First-principles data

r2SCAN run on Ge₃C₂Si [P6₃/mmc] finished: formation enthalpy = 1.00 eV per atom
MACE-MPA-0 (machine-learned potential) run on SnZrPbSrO₆ [I4̄] finished: formation enthalpy = -2.49 eV per atom
LDA run on SnMgSe₂ [P4mm] finished: formation enthalpy = -0.60 eV per atom
vdW-DF-cx run on TaSbS₅ [Amm2] finished: formation enthalpy = -0.35 eV per atom
LAK run on Pb3HfZr2O9 [Cmmm] (remark: doubtful: it includes the strain energy of another functional's geometry) finished: formation enthalpy = -2.82 eV per atom
PBEsol run on LiO [P6̄2m] finished: formation enthalpy = -1.48 eV per atom; vs lab value: Li2O2 (P63/mmc): formation enthalpy = -151.7 kcal/mol, or -1.645 eV/atom (298 K)
PBEsol run on Sc₂MgO₄ [I4/mmm] finished: formation enthalpy = -2.96 eV per atom
PBEsol run on BaPO3 [P21/c] finished: formation enthalpy = -2.76 eV per atom
r2SCAN run on Hf₂ScKO₆ [Amm2] (remark: doubtful: it includes the strain energy of another functional's geometry) finished: formation enthalpy = -3.45 eV per atom
PET-OMat-S (machine-learned potential) run on Ta₂Zr [Fd3̄m] finished: formation enthalpy = 0.07 eV per atom
r2SCAN run on B₅P₃Sb₂ [R3m] finished: formation enthalpy = 0.00 eV per atom
MACE-MPA-0 (machine-learned potential) run on In₂AuNi₃ [P3̄m1] finished: formation enthalpy = -0.11 eV per atom
LDA run on SnBiSbSe4 [R3m] (remark: doubtful: it includes the strain energy of another functional's geometry) finished: formation enthalpy = -0.29 eV per atom
PBE run on Mg₂SiGeO₆ [R3] finished: formation enthalpy = -2.35 eV per atom
PBE run on Zn₂Fe₂Ca₃P₄ [C2/m] finished: formation enthalpy = -0.63 eV per atom
PBE run on Na₆CTe [P6̄m2] (remark: doubtful: it includes the strain energy of another functional's geometry) finished: formation enthalpy = 0.18 eV per atom
revPBE run on CaSi [Fm-3m] (remark: doubtful: it includes the strain energy of another functional's geometry) finished: formation enthalpy = 0.23 eV per atom; vs lab value: CaSi (Cmcm): formation enthalpy = -99.21 kJ/mol, or -0.5141 eV/atom (powder, 298 K, Knudsen effusion mass spectrometry and microbalance)
PBE run on AgAlPt3O8 [R3m] (remark: doubtful: it includes the strain energy of another functional's geometry) finished: formation enthalpy = -0.74 eV per atom
PBE run on Sn₂NiPt [P3̄m1] finished: formation enthalpy = -0.43 eV per atom
PBEsol run on Sn₂NF₄Br [Pmmm] finished: formation enthalpy = -1.15 eV per atom
PBE run on Mg5Co9P7 [P-6] (remark: doubtful: it includes the strain energy of another functional's geometry) finished: formation enthalpy = -0.55 eV per atom
r2SCAN run on Mn2Co4GeSb [R-3m] (remark: doubtful: it includes the strain energy of another functional's geometry) finished: formation enthalpy = -0.22 eV per atom
SevenNet-l3i5 (machine-learned potential) run on PbTiO2S [P4mm] finished: formation enthalpy = -1.85 eV per atom
r2SCAN run on RuCo3Ni [R3m] finished: formation enthalpy = 0.11 eV per atom
PBE+U run on InSbNi₂O₆ [R3] finished: formation enthalpy = -1.69 eV per atom
PBE run on NbZr₂HfO₈ [Pmm2] finished: formation enthalpy = -3.17 eV per atom
PBE run on InScO₃ [R3̄c] finished: formation enthalpy = -2.38 eV per atom
PBEsol run on Na₂Rb₂PCl [R3̄m] (remark: doubtful: it includes the strain energy of another functional's geometry) finished: formation enthalpy = -0.62 eV per atom
vdW-DF-cx run on AlMn₃Mg₂Te₈ [R3̄m] (remark: doubtful: it includes the strain energy of another functional's geometry) finished: formation enthalpy = -0.28 eV per atom
r2SCAN run on MoVN₂ [P6₃/mmc] (remark: doubtful: it includes the strain energy of another functional's geometry) finished: formation enthalpy = -0.97 eV per atom
PBEsol run on Mg3SnO [Pm-3m] finished: formation enthalpy = -1.12 eV per atom
PBE+D3(BJ) run on NbW₃S₈ [P6̄m2] finished: formation enthalpy = -0.99 eV per atom